{"compound": "CSi5", "space_group": "Cmc21", "method": "LDA", "average DOS within approximately ±0.4 eV of the Fermi level [states/eV per atom]": 0.076}
{"compound": "tetragonal RuCoAl₂", "space_group": "P4/mmm, No. 123", "system": "-1.6% equibiaxial strain in (001)", "method": "SevenNet-l3i5 (machine-learned potential)", "strain energy per atom [meV atom⁻¹]": 6.613, "mean in-plane stress (negative in compression) [GPa]": -5.276}
{"compound": "trigonal Mg₂ZnO₃", "space_group": "P-3m1, No. 164", "system": "uniaxially strained by -1.5% along [0001]", "method": "GW (G0W0@PBE)", "computed VBM–CBM gap [eV]": 5.16}
{"compound": "rhombohedral KNdTe₂", "space_group": "R-3m, No. 166", "method": "PBEsol", "volume per atom [Å³/atom]": 36.1, "measured": "volume 36.97 Å³/atom (diffraction)"}
{"compound": "zinc-blende SiGe", "method": "PBEsol", "electron band mass [m₀]": 0.26}
{"compound": "Ca2OsGaO6", "space_group": "Fm-3m", "method": "r2SCAN", "remark": "not the ground state", "volume per atom [Å³/atom]": 11.5}
{"compound": "tetragonal SnSi₄Ge₅", "space_group": "I-4, No. 82", "system": "uniaxially strained by -0.8% along [001]", "method": "GLLB-SC", "electron band mass [m₀]": 0.27}
{"compound": "B2 RhMg", "method": "PBEsol", "average vF [10⁵ m/s]": 5.803, "polycrystalline shear modulus in the Voigt-Reuss-Hill approximation [GPa]": 64.05, "Young's modulus (Voigt–Reuss–Hill average) [GPa]": 164.9, "C11 [GPa]": 187.5, "C12 [GPa]": 99.96, "C44 [GPa]": 82.64}